Computed values

orthorhombic CdF6Mg2 (Pbcn, #60) by DFT-HSE06 -> computed direct gap Eg^dir 6.94 eV
orthorhombic bismuth orthotantalate by DFT-HSE06 -> computed direct gap Eg^dir 4.47 eV, computed energy gap including spin-orbit interaction 4.16 eV; vs observed: BiTaO4 (P-1): band gap = 2.77 eV (powder, UV-visible diffuse reflectance)
In3AlAs4 (P-43m) by HSE06+D3 -> computed direct gap Eg^dir 1.23 eV, computed energy gap including spin-orbit interaction 1.11 eV, crystal density 5.38 g/cm³, E_hull (compound itself excluded from the hull) 9 meV atom⁻¹
Li2CaMgAl2N4 (Pc) by DFT-r2SCAN -> computed direct gap Eg^dir 3.82 eV
K2Sn2O3 (Pmmn) by DFT-HSE06 -> computed direct gap Eg^dir 1.76 eV, computed energy gap including spin-orbit interaction 1.67 eV
tetragonal ordered Hg0.5Cd0.5Te (I-42d, #122) by DFT-HSE06 -> computed direct gap Eg^dir 0.75 eV, computed energy gap including spin-orbit interaction 0.45 eV
tetragonal FLiMgO (P4/mmm, #123) by DFT-HSE06 -> computed direct gap Eg^dir 5.05 eV
β-V2O5 (P21/m) by DFT-HSE06 -> computed direct gap Eg^dir 3.21 eV; vs observed: V2O5 (Pmmn): smallest direct gap = 2.3 eV (powder, diffuse reflectance)
HgAl2Se2 (P-6m2) by DFT-HSE06 -> computed direct gap Eg^dir 1.77 eV, computed energy gap including spin-orbit interaction 1.72 eV
monoclinic Ba2O5Sb2 (P21/m, #11) by DFT-HSE06 -> computed direct gap Eg^dir 3.20 eV, computed energy gap including spin-orbit interaction 3.21 eV
monoclinic BrClNTa (C2/m, #12) by DFT-HSE06 -> computed direct gap Eg^dir 3.13 eV, computed energy gap including spin-orbit interaction 3.00 eV
hexagonal CaKO8P2Y (P64, #172) by DFT-HSE06 -> computed direct gap Eg^dir 6.77 eV
GdSn2NbV8O28 (P-1) by DFT-HSE06 -> computed direct gap Eg^dir 3.86 eV
monoclinic AsLiMo2O12V2 (P21/c, #14) by DFT-HSE06 -> computed direct gap Eg^dir 2.54 eV, computed energy gap including spin-orbit interaction 2.54 eV
tetragonal AgAsCa4Se2 (I4/mmm, #139) by DFT-HSE06 -> computed direct gap Eg^dir 2.24 eV
pyrochlore yttrium digermanate (Fd-3m, #227) by DFT-HSE06 -> computed direct gap Eg^dir 5.40 eV, computed energy gap including spin-orbit interaction 5.29 eV
cubic F3In4N3 (I213, #199) by DFT-HSE06 -> computed direct gap Eg^dir 1.59 eV, computed energy gap including spin-orbit interaction 1.59 eV, crystal density 6.60 g/cm³, E_hull (compound itself excluded from the hull) 116 meV atom⁻¹
orthorhombic Co3CuInNb3Sn2 (Imm2, #44) by DFT-HSE06 -> computed direct gap Eg^dir 0.89 eV, computed energy gap including spin-orbit interaction 0.77 eV
Al2Ca3Ge3O12 garnet by DFT-HSE06 -> computed direct gap Eg^dir 5.70 eV, computed energy gap including spin-orbit interaction 5.70 eV, crystal density 4.36 g/cm³, E_hull (compound itself excluded from the hull) -40 meV atom⁻¹; vs observed: optical gap = 6.0 eV (garnet, approximate, absorption edge near 210 nm, diffuse reflectance), density = 4.37 g/cm³ (garnet, powder, buoyancy in n-octane)
triclinic ordered Tl4Al2SiTe1.5S5.5 (P1, #1) by r²SCAN+rVV10 -> computed direct gap Eg^dir 1.46 eV
tetragonal ZnO (zinc monoxide) (P42/mnm, #136) by DFT-HSE06 -> computed direct gap Eg^dir 2.50 eV, crystal density 5.41 g/cm³, E_hull (compound itself excluded from the hull) 24 meV atom⁻¹; vs observed: ZnO (P63mc): band gap = 3.2 eV (300 K); ZnO (hexagonal (6mm), P63mc): density = 5.68 g/cm³ (single crystal)
monoclinic Mg2N3Ta (C2/c, #15) by DFT-r2SCAN -> computed direct gap Eg^dir 1.53 eV
hexagonal Au3O19Ta7 (P63/m, #176) by DFT-HSE06 -> computed direct gap Eg^dir 2.48 eV, computed energy gap including spin-orbit interaction 1.89 eV, crystal density 10.24 g/cm³, E_hull (compound itself excluded from the hull) 81 meV atom⁻¹
rhombohedral ordered In0.8Al0.2As (R3m, #160) by DFT-HSE06 -> computed direct gap Eg^dir 0.68 eV, computed energy gap including spin-orbit interaction 0.56 eV, crystal density 5.23 g/cm³, E_hull (compound itself excluded from the hull) 18 meV atom⁻¹